First-principles data

## ordered ZnS0.6Se0.4 in No. 8, +2% uniaxial deformation along [001]
DFT (r2SCAN) results
length of lattice vector a: 12.91 Å
unit-cell edge length b: 3.871 Å
cell parameter along the c axis: 9.716 Å
crystal density: 4.597 g/cm³
mean nearest-neighbour (NN) spacing: 2.365 Å
d_min(S–first shell): 2.341 Å

## ordered InP0.4As0.4Sb0.2 in No. 160
DFT (PBE) results
length of lattice vector a: 4.371 Å
cell parameter along the c axis: 53.72 Å
crystal density: 5.087 g/cm³
mean nearest-neighbour (NN) spacing: 2.642 Å

## AlB2-type niobium diboride in No. 191, ε_biax = +2.4% in the (0001) plane
DFT (PBEsol) results
length of lattice vector a: 3.170 Å
cell parameter along the c axis: 3.227 Å
crystal density: 6.769 g/cm³
mean nearest-neighbour (NN) spacing: 2.034 Å
d_min(B–first shell): 1.830 Å
d_max from B to its first coordination shell: 1.830 Å
expt.: unstrained NbB2 (hexagonal, P6/mmm): density 6.98 g/cm³; unstrained NbB2 (ε, AlB2 type, P6/mmm): a = 3.089, c = 3.3 Å

## Cu2InAlO4 in P-3m1, at 4.5 GPa
DFT (PBE) results
length of lattice vector a: 3.065 Å
cell parameter along the c axis: 11.63 Å
crystal density: 5.843 g/cm³
mean nearest-neighbour (NN) spacing: 1.905 Å
d_min(O–first shell): 1.849 Å
d_max from O to its first coordination shell: 1.988 Å

## YSc2GaN4 in I4/mmm
DFT (PBEsol) results
length of lattice vector a: 4.600 Å
cell parameter along the c axis: 8.827 Å
crystal density: 5.416 g/cm³
mean nearest-neighbour (NN) spacing: 2.174 Å

## TiGeSi in No. 43, ε_biax = -1.6% in the (001) plane
DFT (PBEsol) results
length of lattice vector a: 4.805 Å
unit-cell edge length b: 8.492 Å
cell parameter along the c axis: 8.385 Å
crystal density: 5.769 g/cm³
mean nearest-neighbour (NN) spacing: 2.534 Å
d_min(Ge–first shell): 2.537 Å

## wurtzite GaP in P63mc, +2% biaxial strain in the (0001) plane
DFT (PBE) results
length of lattice vector a: 3.958 Å
cell parameter along the c axis: 6.352 Å
crystal density: 3.881 g/cm³
mean nearest-neighbour (NN) spacing: 2.397 Å
d_min(Ga–first shell): 2.397 Å
d_max from Ga to its first coordination shell: 2.414 Å
expt.: GaP (P63mc): a = 3.842, c = 6.335 Å (nanostructure, synchrotron X-ray diffraction); unstrained GaP (zinc-blende, F-43m): density 4.129 g/cm³ (X-ray density from lattice constant)

## ordered In0.25Ga0.25Al0.5Sb in No. 25, at 1 gigapascals
DFT (PBEsol) results
length of lattice vector a: 4.387 Å
unit-cell edge length b: 8.791 Å
cell parameter along the c axis: 6.176 Å
crystal density: 5.058 g/cm³
mean nearest-neighbour (NN) spacing: 2.659 Å
d_min(Sb–first shell): 2.628 Å

## murashkoite (iron(III) phosphide)
DFT (PBEsol) results
length of lattice vector a: 5.104 Å
unit-cell edge length b: 3.007 Å
cell parameter along the c axis: 5.716 Å
crystal density: 6.573 g/cm³
mean nearest-neighbour (NN) spacing: 2.208 Å
expt.: a = 5.79 Å (oP8, on the paper's own axes), density 6.07 g/cm³ (orthorhombic)

## Hf2Si3C5 in No. 156, ε_biax = +2% in the (11-20) plane
DFT (PBEsol) results
length of lattice vector a: 3.297 Å
cell parameter along the c axis: 13.80 Å
crystal density: 6.508 g/cm³
mean nearest-neighbour (NN) spacing: 1.973 Å
d_min(Si–first shell): 1.879 Å
d_max from Si to its first coordination shell: 2.009 Å

## Al3ScO6 in No. 146, ε_biax = -1% in the (0001) plane
DFT (PBEsol) results
length of lattice vector a: 4.872 Å
cell parameter along the c axis: 13.31 Å
crystal density: 4.040 g/cm³
mean nearest-neighbour (NN) spacing: 1.877 Å
d_min(O–first shell): 1.851 Å
d_max from O to its first coordination shell: 2.192 Å

## InYN2 in No. 164, at 2 gigapascals
DFT (PBEsol) results
length of lattice vector a: 3.368 Å
cell parameter along the c axis: 16.22 Å
crystal density: 7.243 g/cm³
mean nearest-neighbour (NN) spacing: 2.363 Å
d_min(In–first shell): 2.349 Å
d_max from In to its first coordination shell: 2.351 Å

## Hf3Ti2Zr2Si5 in No. 5, at 4.5 gigapascals
DFT (r2SCAN) results
length of lattice vector a: 9.445 Å
unit-cell edge length b: 8.423 Å
cell parameter along the c axis: 5.140 Å
crystal density: 7.749 g/cm³
mean nearest-neighbour (NN) spacing: 2.695 Å
d_min(Si–first shell): 2.631 Å

## CrNbTa2N4 in No. 156, ε_biax = +1.2% in the (0001) plane
DFT (PBE) results
remark: doubtful
length of lattice vector a: 3.233 Å
cell parameter along the c axis: 11.15 Å
crystal density: 9.266 g/cm³
mean nearest-neighbour (NN) spacing: 1.960 Å
d_min(N–first shell): 1.867 Å
d_max from N to its first coordination shell: 2.161 Å

## MnFePtNi in Pmmm, -1.2% biaxial strain in the (001) plane
DFT (LDA) results
length of lattice vector a: 3.542 Å
unit-cell edge length b: 3.551 Å
cell parameter along the c axis: 3.696 Å
crystal density: 13.02 g/cm³
mean nearest-neighbour (NN) spacing: 2.508 Å
d_min(Pt–first shell): 2.508 Å

## lutetium orthoaluminate (LuAlO3) in No. 12, at 6 gigapascals
DFT (PBE) results
length of lattice vector a: 11.18 Å
unit-cell edge length b: 3.093 Å
cell parameter along the c axis: 6.684 Å
crystal density: 7.389 g/cm³
mean nearest-neighbour (NN) spacing: 1.944 Å
d_min(O–first shell): 1.777 Å
expt.: LuAlO3 (perovskite, Pnma) at ambient pressure: density 8.34 g/cm³ (single crystal)

## SnCo3Nb3GeSi2 in No. 6
DFT (r2SCAN) results
length of lattice vector a: 6.153 Å
unit-cell edge length b: 3.596 Å
cell parameter along the c axis: 6.993 Å
crystal density: 7.547 g/cm³
mean nearest-neighbour (NN) spacing: 2.382 Å
angle β between the conventional lattice vectors a and c: 91.15 deg

## TiPrO3 in No. 167
DFT (PBE) results
length of lattice vector a: 5.583 Å
cell parameter along the c axis: 13.56 Å
crystal density: 6.443 g/cm³
mean nearest-neighbour (NN) spacing: 2.090 Å
d_min(Ti–first shell): 1.993 Å
d_max from Ti to its first coordination shell: 1.993 Å

## ordered Hf0.5Zr1.5MoN3 in No. 164, ε_biax = +1% in the (11-20) plane
DFT (PBEsol) results
length of lattice vector a: 3.027 Å
cell parameter along the c axis: 17.41 Å
crystal density: 8.829 g/cm³
mean nearest-neighbour (NN) spacing: 2.239 Å
d_min(Zr–first shell): 2.307 Å
d_max from Zr to its first coordination shell: 2.328 Å

## Rh6B2Sn5 in P-62m
DFT (PBEsol) results
length of lattice vector a: 6.580 Å
cell parameter along the c axis: 5.548 Å
crystal density: 9.839 g/cm³
mean nearest-neighbour (NN) spacing: 2.377 Å
d_min(Sn–first shell): 2.658 Å
d_max from Sn to its first coordination shell: 2.854 Å
expt.: a = 6.548, c = 5.573 Å (diffraction)

## TiRuO4 in Cmmm, +3% biaxial strain in the (100) plane
DFT (PBE) results
length of lattice vector a: 6.482 Å
unit-cell edge length b: 6.862 Å
cell parameter along the c axis: 3.057 Å
crystal density: 5.200 g/cm³
mean nearest-neighbour (NN) spacing: 1.995 Å
d_min(O–first shell): 1.970 Å

## RuHfSr2O6 in No. 12, ε_biax = +1.5% in the (001) plane
DFT (r2SCAN) results
length of lattice vector a: 9.944 Å
unit-cell edge length b: 5.738 Å
cell parameter along the c axis: 5.667 Å
crystal density: 7.008 g/cm³
mean nearest-neighbour (NN) spacing: 2.118 Å
d_min(Sr–first shell): 2.577 Å

## GeBi3SbTe7 in No. 156, at 4 gigapascals
rev-vdW-DF2 results
length of lattice vector a: 4.257 Å
cell parameter along the c axis: 23.09 Å
crystal density: 7.857 g/cm³
mean nearest-neighbour (NN) spacing: 3.012 Å
d_min(Sb–first shell): 2.981 Å
d_max from Sb to its first coordination shell: 3.130 Å

## NiPtFe2 in No. 65
DFT (PBEsol) results
length of lattice vector a: 5.123 Å
unit-cell edge length b: 7.303 Å
cell parameter along the c axis: 2.611 Å
crystal density: 12.42 g/cm³
mean nearest-neighbour (NN) spacing: 2.562 Å